DFT results

- YPbPI2 (P-6m2): rVV10 heat of formation -0.7 eV atom⁻¹
- LiNaTe2 (No. 156): PBEsol heat of formation -0.6 eV atom⁻¹
- Cs2MoCl3Br3 (R3m): PET-OMat-S (machine-learned potential) heat of formation -1.5 eV atom⁻¹
- PbAg2PI (No. 156): r²SCAN+rVV10 heat of formation -0.2 eV atom⁻¹
- CaGeSi (No. 160): PBE heat of formation -0.4 eV atom⁻¹
- MgFeGaO4 (Ccc2): PBE+U heat of formation -2.1 eV atom⁻¹
- Al3GaO6 (No. 146): LDA heat of formation -3.1 eV atom⁻¹
- SnZrS3Se (No. 156): PET-OMat-S+D3(BJ) (machine-learned potential) heat of formation -1.0 eV atom⁻¹
- NbWCaKO6 (No. 216): TPSS heat of formation -2.4 eV atom⁻¹
- L12 FePt3: MS2 (remark: not the ground state; doubtful: it includes the strain energy of another functional's geometry) heat of formation -0.2 eV atom⁻¹ [measured: formation enthalpy = -82.6 kJ/mol (give or take 0.024)]
- BiLiSe2 (No. 99): PBE heat of formation -0.7 eV atom⁻¹
- HfTi2N3 (I4/mmm): PBE heat of formation -1.7 eV atom⁻¹
- TiZrSi2 (No. 26): rev-vdW-DF2 (remark: doubtful: it includes the strain energy of another functional's geometry) heat of formation -0.8 eV atom⁻¹
- Al9RhIr2Gd2 (No. 63): PBE+U heat of formation -0.8 eV atom⁻¹
- MgF2 (Imma), started as Imma: PET-MAD-S 1.6 (machine-learned potential) heat of formation -3.7 eV atom⁻¹ [measured: MgF2 (P42/mnm): formation enthalpy = -1123.4 kJ/mol (298 K)]
- VNbO4 (P21/c): PBEsol heat of formation -2.6 eV atom⁻¹